DFT results

Zr₂Ti₃N₅ (R3̄m, rhombohedral), +4.5% shear strain between [0001] and [1-100]
functional: DFT-LDA
electronic density of states near the Fermi level (within about 0.2 eV): 0.372 states/eV per atom
energy difference ΔE with respect to the unstrained lattice: 14.53 meV/atom
shear stress: 10.34 GPa

VPS₄, nanosheet
functional: r2SCAN+rVV10
electronic density of states near the Fermi level (within about 0.2 eV): 0.311 states/eV per atom

NbCoCu (Imma, orthorhombic), +1.2% uniaxial strain along [001]
functional: r2SCAN meta-GGA
electronic density of states near the Fermi level (within about 0.2 eV): 0.926 states/eV per atom
spin polarization around the Fermi energy: 2.78 %
largest local magnetic moment (spin contribution): 1.693 Bohr magnetons
energy difference ΔE with respect to the unstrained lattice: 0.852 meV/atom
stress along the uniaxial loading direction (positive for tension): 1.843 GPa

SrNb₂C₂ (P2/m, monoclinic), -2% biaxial strain in the (010) plane
functional: DFT (PBEsol)
electronic density of states near the Fermi level (within about 0.2 eV): 0.468 states/eV per atom
energy difference ΔE with respect to the unstrained lattice: 12.22 meV/atom
average of the two in-plane principal stresses (tension taken as positive): -6.006 GPa

1T-TiSe₂
functional: rev-vdW-DF2
remark: doubtful: the average over energy may be far from the value at the Fermi level itself, and can even change the other way
electronic density of states near the Fermi level (within about 0.2 eV): 0.339 states/eV per atom

AlB2-type TiB2 (P6/mmm)
functional: r2SCAN meta-GGA
electronic density of states near the Fermi level (within about 0.2 eV): 0.125 states/eV per atom
shear modulus (VRH average): 267.1 GPa
Hill Young's modulus E_H: 597.8 GPa
elastic modulus C11: 680.7 GPa
elastic modulus C12: 70.14 GPa
elastic modulus C13: 102.3 GPa
lab value: shear modulus 255 GPa (polycrystal, 293 K, evaluated trend of published measurements), Young's modulus 560 GPa (ceramic, >95% dense), C11 660 GPa (single crystal, dynamic resonance), C12 49 GPa (by resonant ultrasound spectroscopy, on a single crystal), C13 98.4 GPa (single crystal, 300 K, rectangular parallelepiped resonance)

K₂PbClF₆ (Fm3̄m, cubic), at 0.5 GPa
functional: DFT (PBEsol)
electronic density of states near the Fermi level (within about 0.2 eV): 0.776 states/eV per atom

ScCu₂ (I4/mmm, tetragonal)
functional: PBE+rVV10L
electronic density of states near the Fermi level (within about 0.2 eV): 0.398 states/eV per atom
average Fermi velocity: 4.960 10⁵ m/s

Ag₃As (Pmm2, orthorhombic), -2% biaxial strain in the (001) plane
functional: optB86b-vdW
electronic density of states near the Fermi level (within about 0.2 eV): 0.315 states/eV per atom
average Fermi velocity: 7.464 10⁵ m/s
energy difference ΔE with respect to the unstrained lattice: 4.247 meV/atom
average of the two in-plane principal stresses (tension taken as positive): -2.029 GPa

MnCuCd₂ (P4/mmm, tetragonal), +2.4% biaxial strain in the (001) plane
functional: r2SCAN meta-GGA
electronic density of states near the Fermi level (within about 0.2 eV): 0.403 states/eV per atom
spin polarization around the Fermi energy: -33.56 %
largest local magnetic moment (spin contribution): 3.970 Bohr magnetons

TiVO₄ (Cmmm, orthorhombic), +2.4% biaxial strain in the (100) plane
functional: DFT (PBEsol)
electronic density of states near the Fermi level (within about 0.2 eV): 0.518 states/eV per atom
spin polarization around the Fermi energy: 99.25 %
largest local magnetic moment (spin contribution): 0.928 Bohr magnetons
energy difference ΔE with respect to the unstrained lattice: 19.54 meV/atom
average of the two in-plane principal stresses (tension taken as positive): 12.67 GPa

WReS₄, nanosheet
functional: r2SCAN meta-GGA
electronic density of states near the Fermi level (within about 0.2 eV): 0.549 states/eV per atom

SrIr2 (Fd-3m)
functional: SCAN
electronic density of states near the Fermi level (within about 0.2 eV): 1.070 states/eV per atom

LaAl₂ (Fd3̄m, cubic), on the lattice of CaAl2
functional: rSCAN
electronic density of states near the Fermi level (within about 0.2 eV): 0.552 states/eV per atom

Ni₃Al₄ (C2/m, monoclinic), +2.25% shear strain between [001] and [010]
functional: DFT (PBEsol)
electronic density of states near the Fermi level (within about 0.2 eV): 0.493 states/eV per atom
energy difference ΔE with respect to the unstrained lattice: 1.035 meV/atom
shear stress: 1.042 GPa

BaSi₂ (P6/mmm, hexagonal), at 0.5 GPa
functional: RPBE
electronic density of states near the Fermi level (within about 0.2 eV): 0.650 states/eV per atom

W₃Mo₂N₅ (Cm, monoclinic)
functional: DFT (PBEsol)
electronic density of states near the Fermi level (within about 0.2 eV): 0.504 states/eV per atom

LaC₆ (Pm3̄m, cubic), on the lattice of LaB6
functional: DFT (PBEsol)
remark: doubtful
electronic density of states near the Fermi level (within about 0.2 eV): 0.466 states/eV per atom

TaVCN (P3m1, trigonal), +3% biaxial strain in the (10-10) plane
functional: DFT (PBEsol)
electronic density of states near the Fermi level (within about 0.2 eV): 0.712 states/eV per atom
average Fermi velocity: 2.705 10⁵ m/s
energy difference ΔE with respect to the unstrained lattice: 37.44 meV/atom
average of the two in-plane principal stresses (tension taken as positive): 19.37 GPa

IrNi2AgAl4 (P4/mmm)
functional: DFT-LDA
electronic density of states near the Fermi level (within about 0.2 eV): 0.418 states/eV per atom

Li4Ag2ZnSn (R3m)
functional: PBE+D3(BJ)
electronic density of states near the Fermi level (within about 0.2 eV): 0.270 states/eV per atom

ZrNb₂PdSi₄ (Pm, monoclinic)
functional: MS2
electronic density of states near the Fermi level (within about 0.2 eV): 0.416 states/eV per atom

InBP₂ (P4̄m2, tetragonal)
functional: DFT (PBEsol)
electronic density of states near the Fermi level (within about 0.2 eV): 0.083 states/eV per atom

Li₂AuPtCd₄ (R3m, rhombohedral)
functional: rSCAN
electronic density of states near the Fermi level (within about 0.2 eV): 0.262 states/eV per atom

Al2Cu (P-3m1), +2% biaxial strain in the (0001) plane, other dimensions held
functional: DFT-LDA
electronic density of states near the Fermi level (within about 0.2 eV): 0.229 states/eV per atom
average Fermi velocity: 10.29 10⁵ m/s
average of the two in-plane principal stresses (tension taken as positive): 4.128 GPa

FeCo₆Pt (P4/mmm, tetragonal), +1.5% biaxial strain in the (110) plane
functional: revPBE
electronic density of states near the Fermi level (within about 0.2 eV): 1.136 states/eV per atom
spin polarization around the Fermi energy: -69.22 %
largest local magnetic moment (spin contribution): 2.549 Bohr magnetons

AgGaOS (Pmm2, orthorhombic)
functional: DFT (PBE)
electronic density of states near the Fermi level (within about 0.2 eV): 0.110 states/eV per atom

PtPdSi₂ (Pmn2₁, orthorhombic), -0.8% biaxial strain in the (001) plane
functional: DFT-LDA
electronic density of states near the Fermi level (within about 0.2 eV): 0.231 states/eV per atom
energy difference ΔE with respect to the unstrained lattice: 1.600 meV/atom
average of the two in-plane principal stresses (tension taken as positive): -2.232 GPa

SnSi₃ (P3m1, trigonal), on the lattice of GeSi3
functional: DFT-LDA
electronic density of states near the Fermi level (within about 0.2 eV): 0.113 states/eV per atom

ThPt₂Si₂ (P4/nmm, tetragonal), -1% biaxial strain in the (001) plane
functional: DFT (PBEsol)
electronic density of states near the Fermi level (within about 0.2 eV): 0.339 states/eV per atom
energy difference ΔE with respect to the unstrained lattice: 2.521 meV/atom
average of the two in-plane principal stresses (tension taken as positive): -2.418 GPa

CaMn2PAs (I4mm)
functional: PW91
electronic density of states near the Fermi level (within about 0.2 eV): 0.569 states/eV per atom
spin polarization around the Fermi energy: -24.96 %
largest local magnetic moment (spin contribution): 1.522 Bohr magnetons

Pd₅CoSi₂Ge (Amm2, orthorhombic), -3% uniaxial strain along [100], other dimensions held
functional: DFT-LDA
electronic density of states near the Fermi level (within about 0.2 eV): 0.430 states/eV per atom